First-principles data

Zn<sub>3</sub>TeS<sub>2</sub> [Cmc2<sub>1</sub>]
functional: r²SCAN
enthalpy of formation: -0.81 eV atom⁻¹

Y<sub>3</sub>WP<sub>4</sub>O<sub>16</sub> [P1]
functional: r²SCAN
enthalpy of formation: -2.87 eV atom⁻¹

TiAl3-type Ni<sub>3</sub>Ta
functional: r²SCAN+rVV10
enthalpy of formation: -0.35 eV atom⁻¹

AlPO<sub>4</sub> (aluminum phosphate) [I-4]
functional: r²SCAN+rVV10
enthalpy of formation: -2.87 eV atom⁻¹
measured: AlPO4 (phase not stated): formation enthalpy = -1733.8 kJ/mol, or -2.9949 eV/atom (single crystal, 298 K)

ZrH<sub>2</sub>As<sub>2</sub>O<sub>6</sub> [P-3m1]
functional: r²SCAN+D4
enthalpy of formation: -1.69 eV atom⁻¹

Ni<sub>5</sub>Si<sub>3</sub> [P6<sub>3</sub>/mcm]
functional: r²SCAN
enthalpy of formation: -0.47 eV atom⁻¹

CuSr2TeO6 [I4/m]
functional: r²SCAN
enthalpy of formation: -2.02 eV atom⁻¹

Mo<sub>15</sub>Pb<sub>3</sub>Se<sub>19</sub> [P2<sub>1</sub>/m]
functional: r²SCAN
enthalpy of formation: -0.60 eV atom⁻¹

Ga<sub>4</sub>Li<sub>5</sub> [P-3m1]
functional: r²SCAN+rVV10
enthalpy of formation: -0.36 eV atom⁻¹

GdSeI [Pmmn]
functional: r²SCAN+rVV10
enthalpy of formation: -1.91 eV atom⁻¹

NbSn [Cmcm]
functional: r²SCAN
enthalpy of formation: 0.10 eV atom⁻¹

Y<sub>2</sub>CaS<sub>4</sub> [Pnma]
functional: HSE06
enthalpy of formation: -2.33 eV atom⁻¹

CoYSi<sub>2</sub> [Cmcm]
functional: r²SCAN
enthalpy of formation: -0.75 eV atom⁻¹

SrMg8Cd23Se32 [P-42m]
functional: HSEsol
enthalpy of formation: -0.93 eV atom⁻¹

IrNiGe<sub>2</sub> [Pmn2<sub>1</sub>]
functional: r²SCAN
enthalpy of formation: -0.34 eV atom⁻¹

ZrNb2N [P4/nmm]
functional: r²SCAN
enthalpy of formation: -0.93 eV atom⁻¹

tetragonal strontium molybdate
functional: r²SCAN+rVV10
enthalpy of formation: -2.82 eV atom⁻¹
measured: formation enthalpy = -1549 kJ/mol (298 K, Kubaschewski's thermochemical tables)

SnNiLiO<sub>4</sub> [Imma]
functional: r²SCAN+U
enthalpy of formation: -1.67 eV atom⁻¹

Co2O(PO4) [I41/amd]
functional: r²SCAN
enthalpy of formation: -1.75 eV atom⁻¹

MoHfO<sub>4</sub> [C2/m]
functional: r²SCAN+U
enthalpy of formation: -2.92 eV atom⁻¹

2H-silver aluminate
functional: r²SCAN
enthalpy of formation: -2.18 eV atom⁻¹

Ag<sub>6</sub>SiO<sub>8</sub>S [I4<sub>1</sub>/amd]
functional: r²SCANh
enthalpy of formation: -1.09 eV atom⁻¹

Hf<sub>5</sub>Sb<sub>3</sub> [P6<sub>3</sub>/mcm]
functional: r²SCAN
enthalpy of formation: -0.49 eV atom⁻¹

Zr<sub>5</sub>Se [C2/m]
functional: r²SCAN
enthalpy of formation: -0.32 eV atom⁻¹

matlockite-type BaBrF [P4/nmm], no spin
functional: r²SCAN+rVV10
enthalpy of formation: -3.48 eV atom⁻¹

Ga<sub>4</sub>Nd<sub>3</sub>LaO<sub>12</sub> [Pm]
functional: r²SCAN
enthalpy of formation: -2.94 eV atom⁻¹

Pr2Ni3Ga [R-3m]
functional: PBEsol
enthalpy of formation: -0.34 eV atom⁻¹

zinc-blende cadmium telluride
functional: rev-vdW-DF2
enthalpy of formation: -0.39 eV atom⁻¹
measured: formation enthalpy = -22.1 kcal/mol (zincblende)

Ni<sub>3</sub>MgO<sub>4</sub> [Pm-3m]
functional: r²SCAN+U
enthalpy of formation: -1.70 eV atom⁻¹

RhTa<sub>2</sub>H<sub>2</sub> [I4/mmm]
functional: PBEsol
enthalpy of formation: -0.36 eV atom⁻¹

Y<sub>6</sub>BaSi<sub>3</sub>B<sub>6</sub>O<sub>24</sub>F<sub>2</sub> [P3m1]
functional: HSE06
enthalpy of formation: -3.25 eV atom⁻¹

AlAsO4 [Pbcn]
functional: r²SCAN
enthalpy of formation: -2.03 eV atom⁻¹
measured: AlAsO4 (P3121): formation enthalpy = -1431.1 kJ/mol (298.15 K)